First-principles data

K2SnBr6 (P21/c), -1.5% biaxial strain in the (001) plane by r2SCAN meta-GGA => energy relative to the unstrained cell 0.696 meV/atom, mean in-plane stress, positive in tension -0.194 GPa
Sc2GeSiO7 (Cm) by rigid-ion Morse (force field) (remark: without LO-TO splitting) => highest zone-center phonon 1041 cm⁻¹
AlCu₃ (No. 59), -1% biaxial strain in the (001) plane by DFT (PBEsol) => volume 11.9 Å³ per atom
Ti₂CN (No. 123), on the lattice of Zr2CN by DFT (PBE) => density of states within about 0.2 eV of the Fermi level 0.451 states/eV per atom, mean Fermi velocity 4.569 10⁵ m/s, shear modulus (Hill average) 80.48 GPa, Young's modulus (Hill average) 178.5 GPa, elastic constant C11 222.6 GPa, elastic constant C12 -47.06 GPa; vs experimental value: unstrained Ti2CN (alloy, Fm-3m): Young's modulus = 430 GPa (sound velocity)
YSc3GaN5 (Cm) by r2SCAN meta-GGA => calculated band gap 0.89 eV
Cu₃In₂YO₆ (No. 12), -1.2% uniaxial strain along [001] by DFT (PBEsol) => lattice constant a 5.859 Å, lattice constant b 10.16 Å, lattice constant c 5.991 Å, density 5.913 g/cm³, mean distance to the nearest neighbour 1.913 Å, shortest distance from In to its first shell of neighbours 2.189 Å
SnHfO₄ (No. 65), -0.5% biaxial strain in the (001) plane by GW (G0W0@PBE) => calculated smallest direct gap 3.971 eV
BiMn₃Cu₃Sb₂ (No. 156) by DFT (PBE) (remark: doubtful: it includes the strain energy of another functional's geometry) => formation energy 0.17 eV per atom
InP, -4.5% biaxial strain in the (001) plane by GFN1-xTB (tight binding) (remark: without LO-TO splitting) => highest zone-center phonon 358 cm⁻¹; vs experimental value: unstrained InP (zinc blende (B3), F-43m): highest zone-centre phonon = 306.9 cm⁻¹ (confocal micro-Raman)
Nb₅TaP₆ (No. 174) by DFT-LDA (remark: doubtful) => density of states within about 0.4 eV of the Fermi level 0.427 states/eV per atom
HfSi₂N₄ (No. 11) by GFN1-xTB (tight binding) => volume 12.8 Å³ per atom
ordered ZnS₀.₅Se₀.₅ (No. 156), +0.5% biaxial strain in the (0001) plane by DFT (PBE) => volume 22.0 Å³ per atom